First-principles data

Task: estimate the PBE+D3(BJ) result for Mo2Se3Te [P3m1] (+0.75% uniaxial deformation along [0001]).
Answer: a 3.330 angstrom, c-axis lattice parameter 13.06 angstrom, ρ_calc 7.365 g/cm3, mean NN distance 2.563 angstrom, shortest center-to-vertex distance in the Te coordination polyhedron 2.704 angstrom and maximum first-shell bond length around tellurium 2.704 angstrom

Task: estimate the r²SCAN result for MoAl5 [P6_322].
Answer: a 4.870 angstrom, c-axis lattice parameter 8.825 angstrom, ρ_calc 4.231 g/cm3, mean NN distance 2.736 angstrom, shortest center-to-vertex distance in the Mo coordination polyhedron 2.734 angstrom and maximum first-shell bond length around molybdenum 2.811 angstrom
Measurements on it find a = 4.912, c = 8.86 Å (diffraction). Measurements on MoAl5 (phase not stated) find a density of 3.981 g/cm³ (X-ray).

Q: What does GGA-PBEsol give for In2GaAl2P5 [R3m]?
A: The a is 3.976 angstrom, the c-axis lattice parameter is 48.82 angstrom, the ρ_calc is 3.787 g/cm3, the mean NN distance is 2.394 angstrom, the shortest center-to-vertex distance in the P coordination polyhedron is 2.348 angstrom and the maximum first-shell bond length around phosphorus is 2.544 angstrom.

Q: What does GGA-PBEsol give for GaAl2AsSb2 [Imm2]?
A: The a is 4.247 angstrom, the b is 12.72 angstrom, the c-axis lattice parameter is 5.983 angstrom, the ρ_calc is 4.545 g/cm3, the mean NN distance is 2.532 angstrom and the shortest center-to-vertex distance in the Sb coordination polyhedron is 2.642 angstrom.

Task: estimate the GGA-PBE result for W2Co2CS [Pmn2_1] (+1% uniaxial deformation along [010]).
Answer: a 3.878 angstrom, b 5.292 angstrom, c-axis lattice parameter 6.723 angstrom, ρ_calc 12.75 g/cm3, mean NN distance 2.042 angstrom and shortest center-to-vertex distance in the Co coordination polyhedron 1.920 angstrom

Task: estimate the GGA-PBEsol result for chalcopyrite beryllium silicon nitride (-1.6% uniaxial deformation along [001]).
Answer: a 4.072 angstrom, c-axis lattice parameter 8.000 angstrom, ρ_calc 3.260 g/cm3, mean NN distance 1.749 angstrom, shortest center-to-vertex distance in the Be coordination polyhedron 1.762 angstrom and maximum first-shell bond length around beryllium 1.762 angstrom
Experimentally, unstrained BeSiN2 (wurtzite, P63mc) has a density of 3.24 g/cm³ (X-ray density).

Q: What does LDA give for OsRh3B8 [Amm2]?
A: The a is 4.611 angstrom, the b is 5.794 angstrom, the c-axis lattice parameter is 7.975 angstrom, the ρ_calc is 9.125 g/cm3, the mean NN distance is 1.901 angstrom and the shortest center-to-vertex distance in the Os coordination polyhedron is 2.128 angstrom.

Task: estimate the r²SCAN result for Ca2RuO4 [Cmce].
Answer: a 12.52 angstrom, b 5.287 angstrom, c-axis lattice parameter 5.289 angstrom, ρ_calc 4.654 g/cm3, mean NN distance 2.069 angstrom and shortest center-to-vertex distance in the O coordination polyhedron 1.934 angstrom

Q: What does GGA-PBEsol give for theta-CuGa2 [P4/mmm]?
A: The a is 2.809 angstrom, the c-axis lattice parameter is 5.725 angstrom, the ρ_calc is 7.463 g/cm3, the mean NN distance is 2.507 angstrom, the shortest center-to-vertex distance in the Ga coordination polyhedron is 2.478 angstrom and the maximum first-shell bond length around gallium is 2.809 angstrom.
In experiments on CuGa2 (P4/mmm), a = 2.83, c = 5.84 Å (tetragonal, 3-atom cell).

Q: What does GGA-PBE give for palladium diselenide [Pa-3]?
A: The a is 6.268 angstrom, the ρ_calc is 7.131 g/cm3 and the mean NN distance is 2.503 angstrom.
Experimentally, PdSe2 (distorted pyrite-type orthorhombic, Pbca) has a density of 6.77 g/cm³.

Task: estimate the GGA-PBEsol result for cobalt disilicide [P-3m1] (at 4 GPa).
Answer: a 2.748 angstrom, c-axis lattice parameter 5.344 angstrom, ρ_calc 5.468 g/cm3, mean NN distance 2.299 angstrom and shortest interatomic distance involving Co 2.299 angstrom
Experiment gives CoSi2 (cubic, Fm-3m) at ambient pressure a density of 4.954 g/cm³.

Task: estimate the r²SCAN result for Nb2MoSi6 [C222] ((001)-plane biaxial strain: -1.5%).
Answer: a 4.645 angstrom, b 8.130 angstrom, c-axis lattice parameter 6.580 angstrom, ρ_calc 6.018 g/cm3, mean NN distance 2.554 angstrom and shortest center-to-vertex distance in the Nb coordination polyhedron 2.591 angstrom

Q: What does GGA-PBEsol give for Cd2SeTe [R-3m] ((0001)-plane biaxial strain: -2.4%)?
A: The a is 3.992 angstrom, the c-axis lattice parameter is 20.96 angstrom, the ρ_calc is 7.431 g/cm3, the mean NN distance is 2.855 angstrom, the shortest center-to-vertex distance in the Te coordination polyhedron is 2.971 angstrom and the maximum first-shell bond length around tellurium is 2.971 angstrom.

Q: What does GGA-PBE give for Ti6BiSb [P-6m2]?
A: The a is 5.930 angstrom, the c-axis lattice parameter is 4.794 angstrom, the ρ_calc is 7.029 g/cm3 and the mean NN distance is 2.883 angstrom.

Task: estimate the GGA-PBEsol result for SrBaRhO4 [I4mm] ((001)-plane biaxial strain: -1.2%).
Answer: a 3.882 angstrom, c-axis lattice parameter 13.02 angstrom, ρ_calc 6.633 g/cm3, mean NN distance 2.154 angstrom, shortest center-to-vertex distance in the Sr coordination polyhedron 2.576 angstrom and maximum first-shell bond length around strontium 2.750 angstrom

Task: estimate the r²SCAN result for manganese metagermanate ilmenite.
Answer: a 5.017 angstrom, c-axis lattice parameter 14.37 angstrom, ρ_calc 5.585 g/cm3, mean NN distance 1.919 angstrom, shortest center-to-vertex distance in the O coordination polyhedron 1.878 angstrom and maximum first-shell bond length around oxygen 2.085 angstrom
In the lab, it shows a = 5.015, c = 14.331 Å (ilmenite). In the lab, MnGeO3 (orthopyroxene, Pbca) shows a density of 4.777 g/cm³ (calculated from lattice constants, X-ray diffraction).

Task: estimate the GGA-PBEsol result for TlBPAs [R3m] (-2% biaxial strain in the (11-20) plane).
Answer: a 3.709 angstrom, c-axis lattice parameter 19.08 angstrom, ρ_calc 6.901 g/cm3, mean NN distance 2.125 angstrom, shortest center-to-vertex distance in the As coordination polyhedron 2.198 angstrom and maximum first-shell bond length around arsenic 2.269 angstrom

Q: What does GGA-PBE give for L12 ScAl3 [Pm-3m]?
A: The a is 4.107 angstrom, the ρ_calc is 3.019 g/cm3 and the mean NN distance is 2.904 angstrom.
As measured, ScAl3 (Pm-3m) has a = 4.1 Å (Cu3Au type) and a density of 3.032 g/cm³ (X-ray density).

Task: estimate the GGA-PBEsol result for NiPt [Imm2].
Answer: a 3.721 angstrom, b 3.769 angstrom, c-axis lattice parameter 14.68 angstrom, ρ_calc 16.38 g/cm3 and mean NN distance 2.567 angstrom

Q: What does GGA-PBEsol give for Li4NbO4 [I4/m] ((001)-plane biaxial strain: +1%)?
A: The a is 7.710 angstrom, the c-axis lattice parameter is 3.230 angstrom, the ρ_calc is 3.194 g/cm3, the mean NN distance is 1.932 angstrom, the shortest center-to-vertex distance in the O coordination polyhedron is 1.932 angstrom and the maximum first-shell bond length around oxygen is 2.048 angstrom.

Q: What does rev-vdW-DF2 give for Ge4SSe3 [Pm] ((001)-plane biaxial strain: -0.8%)?
A: The a is 4.336 angstrom, the b is 3.808 angstrom, the c-axis lattice parameter is 10.91 angstrom, the ρ_calc is 5.157 g/cm3, the mean NN distance is 2.540 angstrom and the shortest center-to-vertex distance in the S coordination polyhedron is 2.439 angstrom.

Q: What does GGA-PBE give for barium iron niobate [Amm2]?
A: The a is 8.423 angstrom, the b is 5.706 angstrom, the c-axis lattice parameter is 5.709 angstrom, the ρ_calc is 6.288 g/cm3, the mean NN distance is 2.142 angstrom and the shortest center-to-vertex distance in the Nb coordination polyhedron is 1.957 angstrom.

Q: What does GGA-PBEsol give for Mn5FeSn2 [Amm2] (+1% uniaxial strain along [010])?
A: The a is 4.213 angstrom, the b is 5.423 angstrom, the c-axis lattice parameter is 9.252 angstrom, the ρ_calc is 8.924 g/cm3, the mean NN distance is 2.483 angstrom and the shortest center-to-vertex distance in the Sn coordination polyhedron is 2.684 angstrom.

Task: estimate the PBE+U result for Fe2Mn3V4O18 [P-1].
Answer: a 4.870 angstrom, b 7.272 angstrom and c-axis lattice parameter 8.946 angstrom